formula; symmetry; system; method; remark; highest optical phonon frequency at Γ [cm-1]; expt.
tetragonal AgCu2GaS4; I-42m, No. 121; -; PET-OMat-S (machine-learned potential); without LO-TO splitting; 329; -
Si; Ia-3; at 6 GPa; LDA; without LO-TO splitting; 513; Si (diamond, Fd-3m) at ambient pressure: highest zone-centre phonon = 521 cm⁻¹ (Raman scattering)
monoclinic PdNb2S4Se2; C2/m, No. 12; +0.5% uniaxial strain along [010]; rVV10; without LO-TO splitting; 356; -
rock salt tantalum monoxide; -; -; r2SCAN; without LO-TO splitting; 203; -
tetragonal manganese aluminum (MnAl); P4/mmm, No. 123; -; HSE06; "doubtful; without LO-TO splitting"; 282; -
Cs3NaTe; Pm-3m; -; PET-MAD-S 1.6 (machine-learned potential); without LO-TO splitting; 133; -
rhombohedral copper(I) nitrate (CuNO3); R-3c, No. 167; -; HSE06; without LO-TO splitting; 1387; -
rhombohedral Mg2Zn3S3Te2; R3m, No. 160; -; PET-OMat-S (machine-learned potential); without LO-TO splitting; 348; -
tetragonal Rb2HfClBr5; I4mm, No. 107; -; r2SCAN+D3(BJ); without LO-TO splitting; 296; -
KBrF2; P63/mmc; -; r2SCAN+D3(BJ); without LO-TO splitting; 513; -
tetragonal ZnAg3Zr4Bi4; I4mm, No. 107; -; PBEsol; without LO-TO splitting; 212; -
tetragonal SrCuBi; I41md, No. 109; -; PET-OMat-S (machine-learned potential); without LO-TO splitting; 157; -
L12 TaRh3; Pm-3m, No. 221; -; BEEF-vdW; without LO-TO splitting; 220; -
tetragonal Ag2Ru5; I4/mmm, No. 139; -; PET-MAD-S 1.6 (machine-learned potential); without LO-TO splitting; 226; -
Sn4SiGe3; Pmm2; +6.75% shear strain between [001] and [100]; r2SCAN; without LO-TO splitting; 351; -
indium phosphide (InP); -; +1% biaxial strain in the (110) plane; LDA; without LO-TO splitting; 303; unstrained InP (zinc blende (B3), F-43m): highest zone-centre phonon = 306.9 cm⁻¹ (confocal micro-Raman)
tetragonal LiRh2NiC; P4/mmm, No. 123; on the lattice of MgRh2NiC; PBEsol; without LO-TO splitting; 571; -
tetragonal PtNiSi; P42/mmc, No. 131; -; PBEsol; without LO-TO splitting; 429; -
tetragonal BaCo2Sn2; I4/mmm, No. 139; on the lattice of BaIr2Sn2; PBEsol; without LO-TO splitting; 236; -
monoclinic Mg2NiN2; C2/m, No. 12; +1.5% biaxial strain in the (001) plane; r2SCAN; without LO-TO splitting; 736; -
monoclinic Ge6S3Se2Te; C2/m, No. 12; -; PBEsol; without LO-TO splitting; 216; -
tetragonal RuPt; P4/nmm, No. 129; -; PBEsol; without LO-TO splitting; 239; -
orthorhombic MgZr3Pt2CuAl2; Amm2, No. 38; -; PBEsol; without LO-TO splitting; 307; -
C49 titanium disilicide; Cmcm, No. 63; +2% biaxial strain in the (100) plane; SevenNet-0 (machine-learned potential); without LO-TO splitting; 334; -
trigonal SrCaAu2Ga2; P-3m1, No. 164; -1.5% uniaxial strain along [1-100]; HSE06; without LO-TO splitting; 208; -
hexagonal TiIrGe; P-6m2, No. 187; +1.5% uniaxial strain along [0001], other dimensions held; PBEsol; without LO-TO splitting; 263; -
tetragonal lanthanum oxyfluoride (LaOF); P4/nmm, No. 129; -; MACE-MPA-0 (machine-learned potential); without LO-TO splitting; 488; -
TiNiCuAl; P63mc; -; EAM (force field); without LO-TO splitting; 298; -
L12 FePt3; Pm-3m; -1.5% uniaxial strain along [110]; HSE06; "not the ground state; without LO-TO splitting"; 199; -
hexagonal ordered Cu3In0.5Ga0.5; P-6m2, No. 187; -; PET-MAD-S 1.6 (machine-learned potential); without LO-TO splitting; 233; -
triclinic Ag4Ge2S2Te3Se; P1, No. 1; -; PET-OMat-S (machine-learned potential); without LO-TO splitting; 300; -
SrAuLiSi2; I-4m2; -; HSE06; without LO-TO splitting; 400; -